Computed values

As measured, Ni3Al (Pm-3m) has an ordered moment of 0.075 μB (cubic Cu3Au type (L1_2), for Ni, magnetisation). PBEsol+SOC predicts that L12 trinickel aluminide has a density of states within about 0.4 eV of the Fermi level of 0.981 states/eV per atom, a largest spin moment on one atom of 0.238 μB and a largest orbital moment on one atom, in size of 0.016 μB.
PBEsol gives Ti5RhPd4 [P4/mmm, no. 123] a density of states within about 0.4 eV of the Fermi level of 1.150 states/eV per atom.
PBEsol gives the neutral Zr self-interstitial in Sc3Zr3MnAs2 [P31m, no. 157] (27-site supercell, all Δμ = 0 relative to the elemental phases) a formation energy of 3.1 eV.
HSE06 predicts that a neutral Au-on-Pd antisite (next to 4 Au, 6 Pd and 2 Sb) in Pd5Au2Sb [C2/m, no. 12] (32-site supercell, all Δμ = 0 relative to the elemental phases) (remark: doubtful: it includes the strain energy of another functional's geometry) has a formation energy of 0.6 eV.
r2SCAN gives Hf on the Nb site in Ti3NbGe8 [C222, no. 21] (1 in every 4 substituted) a density of states within about 0.4 eV of the Fermi level of 0.304 states/eV per atom.
r2SCAN predicts that the (100) surface of In3AsSSe2 [Pmn21] (8.2 Å film) has an ionization energy of 5.8 eV.
HISS gives Cd2OS(010) surface [Cm, no. 8] (5.8 Å thick film) an electron affinity of 3.9 eV.
v2-sregTM predicts that CsCl-type PdIn has a density of states within about 0.4 eV of the Fermi level of 0.337 states/eV per atom.
HSEsol predicts that TiTa8(100) surface [I4/mmm, no. 139] (4.9 Å thick film) (remark: doubtful) has a density of states within about 0.2 eV of the Fermi level of 0.692 states/eV per atom.
r2SCAN+rVV10 gives PtNi5Al6 [P4/mmm, no. 123] a density of states within about 0.4 eV of the Fermi level of 0.403 states/eV per atom.
PBEsol gives the neutral Cd self-interstitial in ordered CdSe0.75Te0.25 [P3m1, no. 156] (48-site supercell, all Δμ = 0 relative to the elemental phases) a formation energy of 1.4 eV.
HSE06 predicts that Zr2Ti2CrN5 [I4mm, no. 107] (remark: not the ground state; doubtful: it includes the strain energy of another functional's geometry) has a formation energy of -1.5 eV/atom.
HSEsol predicts that an isolated sheet of La2SnI2 [P-3m1, no. 164] (2 layers thick) has an electron affinity of 4.2 eV.
r2SCAN predicts that the (110) surface of PtNi2CuAl4 [P4mm] (8.2 Å film) has a work function of 4.8 eV.
LDA gives Hg on the Ag site in AgVF6 [R-3, no. 148] (1 in every 4 substituted) a net spin moment of the cell of 1 μB and a largest spin moment on one atom of 0.303 μB.
rev-vdW-DF2 gives Ta on the Zr site in ZrMoS2Te2 [Cm, no. 8] (25% Ta doping) a density of states within about 0.4 eV of the Fermi level of 0.631 states/eV per atom.
In experiments on FeAl (Pm-3m), a = 2.89 Å (simple cubic). r2SCAN predicts that iron monoaluminide (FeAl) [Pm-3m, no. 221] has a lattice constant a of 2.850 Å.
PBEsol predicts that AuIn [Cmcm] has a density of states within about 0.2 eV of the Fermi level of 0.297 states/eV per atom and a mean Fermi velocity of 11.39 10⁵ m/s.
r2SCAN predicts that a (001)-oriented film of ZrAg4 (slab thickness ca. 14 Å, Miller indices {110} referred to the underlying cubic lattice) has a work function of 3.4 eV.
r2SCAN gives Mn2TiS4(010) surface [Cm, no. 8] (4.8 Å thick film) a net magnetic moment of 1.4 μB/atom.
SCAN+rVV10 predicts that a neutral H interstitial in Cd5HgSSe5 [R3] (24-atom cell, from the pure elements) (remark: doubtful: it includes the strain energy of another functional's geometry) has a formation energy of 1.4 eV.
HISS+SOC gives InAlO3(100) surface [Pnma, no. 62] (7.9 Å thick film) an electron affinity of 4.1 eV.
PBEsol gives CoTi2S4(100) surface [C2/m, no. 12] (5.5 Å thick film) a surface energy of 2.6 J/m2.
HSE06 predicts that P on the As site in a sheet of Ni5AsTe2 (1 in every 4 substituted) has a work function of 4.5 eV.